Computed values

rock-salt ZrC (space group Fm-3m) | LDA | V/N: 12.6 Å^3/atom; vs expt.: volume = 12.98 Å³/atom (298 K, diffraction)
VAlNAs (space group P3m1) | MACE-MPA-0 (machine-learned potential) (remark: doubtful: it relaxed to a cell whose proportions differ from the given one's by over 8%) | E_f: -0.38 eV per atom